DFT results

| crystal | space group | system | observed | method | remark | conduction-band effective mass [m₀] |
|---|---|---|---|---|---|---|
| wurtzite ZnTe | P63mc | -2% uniaxial strain along [11-20] | unstrained ZnTe (F-43m): electron mass = 0.13 m_e | GGA-PBEsol | - | 0.09 |
| cubic perovskite KNiF3 | - | +1.5% biaxial strain in the (001) plane | - | r²SCAN | - | 2.44 |
| LN-type ZnSnO3 | - | +0.75% biaxial strain in the (11-20) plane | - | r²SCAN | - | 0.22 |
| Na3CrH6 | C2/m, no. 12 | - | - | LDA | - | 0.91 |
| C20H24N4O10 | P-1, no. 2 | at 1.5 GPa | - | r²SCAN+D3(BJ) | doubtful: the cell isn't fully relaxed | 4.43 |
| Al5B2P2As5 | R3m, no. 160 | +3% biaxial strain in the (0001) plane, other dimensions held | - | r²SCAN | - | 0.26 |
| KBa2BiO5 | Immm, no. 71 | -1% biaxial strain in the (010) plane | - | GGA-PBEsol | - | 0.72 |
| Cs3RhF6 | R-3, no. 148 | - | - | TM | doubtful | 2.16 |
| Pb3O4 | Pbam, no. 55 | +0.5% uniaxial strain along [100] | - | GGA-PBEsol | - | 0.56 |
| ScSbTe3 | Cmc2_1, no. 36 | - | - | rev-vdW-DF2 | - | 0.27 |
| C4H8N2O2Se | P-1, no. 2 | +0.5% biaxial strain in the (010) plane | - | r²SCAN+D3(BJ) | doubtful | 3.78 |
| C6F8O4 | P-1, no. 2 | +1.5% uniaxial strain along [100] | - | PBEsol+D3(BJ) | doubtful | 6.19 |